DFT results

Task: estimate the GGA-PBE result for the (010) surface of monoclinic Ge3SSeTe (space group Cm, No. 8) (film thickness 6.0 Å).
Answer: E_vac − E_VBM 5.07 eV

Task: estimate the LDA result for the (010) surface of monoclinic Cu2GeSe3 (space group Cc, No. 9) (film thickness 17.9 Å).
Answer: E_vac − E_VBM 5.00 eV

Q: What does GGA-PBEsol give for the (010) surface of orthorhombic SiO2 (space group Pna21, No. 33) (film thickness 14.1 Å)?
A: The E_vac − E_VBM is 8.02 eV.
As measured, SiO2 (amorphous) has an ionisation energy of 9.4 eV.

Task: estimate the LDA result for a freestanding sheet of monoclinic tin platinum selenide Sn3PtSe8 (space group C2/m, No. 12) (2-layer).
Answer: E_vac − E_VBM 6.01 eV

Task: estimate the r²SCAN+D4 result for the (11-20) surface of wurtzite MgO (film thickness 13.2 Å).
Answer: E_vac − E_VBM 5.86 eV
In experiments on MgO (Fm-3m), the ionisation energy is 6.7 eV (MIES).

Q: What does HSE give for the (11-20) surface of trigonal strontium cerium oxide SrCeO3 (space group P3m1, No. 156) (film thickness 7.7 Å)?
A: The E_vac − E_VBM is 5.22 eV.

Task: estimate the SCAN result for the (110) surface of zincblende GaAs (film thickness 4.0 Å).
Answer: E_vac − E_VBM 5.40 eV
Experiment gives it an ionisation energy of 5.56 eV ((110) face).

Task: estimate the HSE03 result for the (010) surface of monoclinic GeSiN2O (space group Cm, No. 8) (film thickness 9.0 Å).
Answer: E_vac − E_VBM 7.29 eV

Q: What does LDA give for the (110) surface of zincblende ZnSe (film thickness 10.0 Å)?
A: The E_vac − E_VBM is 5.87 eV.
As measured, it has an ionisation energy of 6.82 eV ((110) face).

Task: estimate the HSE06@PBE result for the (010) surface of SnSiO4 (space group Cmmm) (6.4 Å film).
Answer: E_vac − E_VBM 8.85 eV

Task: estimate the LDA result for a (110)-oriented film of indium antimonide InSb (thickness ~11 Å, P replacing the outermost Sb atoms).
Answer: E_vac − E_VBM 4.92 eV

Q: What does GGA-PBEsol give for the (110) surface of tetragonal magnesium tungsten oxide MgWO4 (space group I41/amd, No. 141) (film thickness 9.5 Å)?
A: The E_vac − E_VBM is 7.27 eV.